DFT results

Calculations on Ag3GeF7 in R3m (+3% uniaxial strain along [11-20]) with hybrid DFT (HSE06) yield a calculated smallest direct gap of 2.636 eV. Calculations on C4H11NO2S in Pmn2_1 ([100]–[001] shear strain: +1.12%) with evGW0@r2SCAN yield a calculated smallest direct gap of 9.836 eV. Calculations on barium magnesium fluoride (BaMgF4) in Cmcm (uniaxial strain ε = +1% along [010]) with hybrid DFT (HSE06) yield a calculated smallest direct gap of 9.204 eV, an energy relative to the unstrained cell of 0.199 meV/atom and a uniaxial stress, positive in tension of 0.619 GPa. When unstrained BaMgF4 (Cmc21) is measured, the optical gap is 9.5 eV (absorption onset from transmission and excitation spectra). With DFT (PBEsol), we obtain for CdPb3Se2Te2 in R3m (in the MgPb3Se2Te2 lattice) a calculated smallest direct gap of 0.553 eV. With r2SCAN+D4, we obtain for 27H-silicon carbide (+1% [11-20] uniaxial strain, lateral dimensions fixed) a calculated smallest direct gap of 3.475 eV. Experiment gives unstrained SiC (3C, F-43m) a smallest direct gap of 6.0 eV (298 K). With PBEsol0, we obtain for LiYTi2O6 in R3 a calculated smallest direct gap of 5.593 eV. Calculations on a 2D sheet of ScGeBiTe4 (+1% in-plane biaxial strain) with DFT (PBEsol) yield a calculated smallest direct gap of 0.875 eV. With LAK, we obtain for perovskite lanthanum lutetium oxide ((100) biaxial strain, ε_∥ = -3.6%, ε_⊥ = 0) a calculated smallest direct gap of 4.931 eV. In the lab, unstrained LaLuO3 (perovskite, Pnma) shows an optical gap of 5.6 eV. With CAM-B3LYP, we obtain for mercuric oxide (HgO) in P6_3mc (remark: doubtful) a calculated smallest direct gap of 1.437 eV. With B3LYP, we obtain for ordered Mg0.4Hg0.6Te in I-4m2 a calculated smallest direct gap of 1.315 eV. With hybrid DFT (HSE06), we obtain for Cs2InBiBr6 in Fm-3m ((001) biaxial strain, ε_∥ = +2%, ε_⊥ = 0) a calculated smallest direct gap of 1.625 eV, a hole mass (harmonic mean over directions) of 0.138 m_e, an energy relative to the unstrained cell of 3.654 meV/atom and a mean in-plane stress, positive in tension of 0.643 GPa. Calculations on ZrS2I2 in P-1 (+1% biaxial strain in the (001) plane) with TASK yield a calculated smallest direct gap of 1.995 eV.